Simulation summary

| Compound | Space group | System | expt. | Method | Remark | Result |
|---|---|---|---|---|---|---|
| InGaP2 | Pmn21 | -1.5% biaxial strain in the (001) plane | unstrained InGaP2 (alloy, F-43m): highest zone-centre phonon 372 cm⁻¹ (infrared transmission) | DFT (r2SCAN) | without LO-TO splitting | highest phonon wavenumber at q = 0 (without LO–TO splitting) 377 1/cm |
| AlScMgO4 | R3m, No. 160 | -1.6% uniaxial strain along [11-20] | - | SevenNet-l3i5 (machine-learned potential) | - | volume per atom 11.0 Å^3/atom |
| MgZn7O8 | Pm | +0.8% uniaxial strain along [010] | - | PET-OMat-S (machine-learned potential) | - | E_strain 0.315 meV per atom; longitudinal stress in uniaxial tension (+) or compression (−) 0.983 GPa |
| SnPb6Te7 | R-3, No. 148 | - | - | SevenNet-0 (machine-learned potential) | - | elastic stiffness constant C44 34.49 GPa; Hill-averaged Poisson ratio 0.264; longitudinal wave velocity of the polycrystalline aggregate 2.965 km s⁻¹; S-wave velocity of the polycrystalline material 1.679 km s⁻¹; Debye characteristic temperature from elastic data 169.8 K |
| MoTiN2 | P3m1, No. 156 | - | - | SevenNet-l3i5 (machine-learned potential) | without LO-TO splitting | highest phonon wavenumber at q = 0 (without LO–TO splitting) 666 1/cm |
| BiLiCs2Br6 | Fm-3m, No. 225 | +0.5% uniaxial strain along [111] | - | PBE+D3 | doubtful | electron effective mass 0.49 m0 |
| Sn3TiS4Te4 | C2/m, No. 12 | +5.4% shear strain between [100] and [010] | - | DFT (r2SCAN) | - | electronic density of states near the Fermi level (within about 0.4 eV) 0.348 states/eV per atom; E_strain 6.111 meV per atom; σ_shear 1.287 GPa |
| AlIn2Sc4N7 | R3m, No. 160 | -0.75% uniaxial strain along [0001] | - | DFT (PBE) | - | volume per atom 11.5 Å^3/atom |
| Ir2GaAs | P-6m2 | - | - | PET-OMAD-S (machine-learned potential) | - | lowest optical phonon frequency at Γ (imaginary shown as negative) 84.99 1/cm |
| CdPSe3 | - | nanosheet, +4% biaxial strain in its plane | - | DFT (PBEsol) | - | computed Eg 0.99 eV |
| Al2GaScP4 | P4/mmm, No. 123 | +1% biaxial strain in the (001) plane | - | DFT (r2SCAN) | doubtful | E_strain 2.008 meV per atom |
| Pd3CoSi4 | Pm, No. 6 | +2.4% biaxial strain in the (001) plane | - | r2SCAN+rVV10 | doubtful: it includes the strain energy of another functional's geometry | E_strain 11.52 meV per atom |
| Pd2CoFe | Fm-3m, No. 225 | - | - | DFT (PBE) | - | electronic density of states near the Fermi level (within about 0.2 eV) 1.470 states/eV per atom; average electron speed at the Fermi level 2.236 10⁵ m/s; spin polarization near the Fermi level -86.57 %; largest single-site spin moment (m_max) 3.025 μB |
| SnNi2Sc2Se | R3m, No. 160 | - | - | PET-OMat-S (machine-learned potential) | - | bulk modulus B0 94 GPa |
| ordered Sn0.2Si0.3Ge0.5 | Imm2, No. 44 | - | - | DFT (r2SCAN) | - | computed Eg 0.48 eV |
| Mg2CdZn3O6 | P3m1 | - | - | PBE+D3 | - | harmonic mean of the directional hole effective masses 1.168 m0 |
| NbBiCa2O6 | P4/mmm, No. 123 | - | - | DFT (PBEsol) | doubtful | electronic density of states near the Fermi level (within about 0.2 eV) 0.148 states/eV per atom |
| rhombohedral silver antimony telluride | - | - | - | RPBE | - | electronic density of states near the Fermi level (within about 0.2 eV) 0.268 states/eV per atom; average electron speed at the Fermi level 6.892 10⁵ m/s |
| Mg3CdO4 | Pm-3m | +1% biaxial strain in the (001) plane | - | HSE06@PBE | - | computed Eg 2.55 eV |
| Sr5Sb3O12 | P-1, No. 2 | - | - | MACE-MPA-0 (machine-learned potential) | - | volume per atom 14.8 Å^3/atom |
| PtKCsF6 | F-43m, No. 216 | +3% uniaxial strain along [111] | - | DFT (PBEsol) | - | E_strain 0.055 meV per atom; longitudinal stress in uniaxial tension (+) or compression (−) 0.197 GPa |
| Zn2SSe | Ima2 | - | - | DFT (PBE) | - | total-energy difference E − E(ordered R3m) -1.238 meV per atom |
| HgClI | P-4m2, No. 115 | +4.5% shear strain between [100] and [001] | - | PBE+D3(BJ) | - | computed Eg 0.74 eV |
| Cr4CN3 | Cmmm, No. 65 | - | - | TPSS | - | electronic density of states near the Fermi level (within about 0.2 eV) 0.739 states/eV per atom; spin polarization near the Fermi level 46.57 %; largest single-site spin moment (m_max) 2.072 μB |
| ordered W0.5Mo0.5O2 | - | nanosheet | - | DFT (r2SCAN) | - | ionization potential 6.79 eV |
| PbSr2O3 | Immm, No. 71 | - | - | SevenNet-0 (machine-learned potential) | - | volume per atom 18.4 Å^3/atom |
| Zn2MnMg3O6 | P3m1, No. 156 | P3m1 order with 12% unlike pairs | - | DFT (PBE) | - | net magnetic moment μ 0.41 μB/atom |
| NiPdGeSi | Pmc2_1, No. 26 | +1.2% uniaxial strain along [100] | - | DFT (LDA) | - | electronic density of states near the Fermi level (within about 0.2 eV) 0.242 states/eV per atom; E_strain 0.708 meV per atom; longitudinal stress in uniaxial tension (+) or compression (−) 1.376 GPa |
| ScInN2 | Cm | - | - | SevenNet-0 (machine-learned potential) | - | volume per atom 15.3 Å^3/atom |
| ordered W0.5Mo0.5Se2 | - | nanosheet, +1% biaxial strain in its plane | - | WC | - | harmonic mean of the directional hole effective masses 0.519 m0; E_strain 2.455 meV per atom; average in-plane stress (tensile positive) 1.407 N/m |
| CdZnS2 | P-4m2 | -4.5% uniaxial strain along [100] | - | Stillinger-Weber (force field) | - | volume per atom 21.7 Å^3/atom |
| NaAs | P4/mmm, No. 123 | - | - | LAK | - | volume per atom 19.7 Å^3/atom |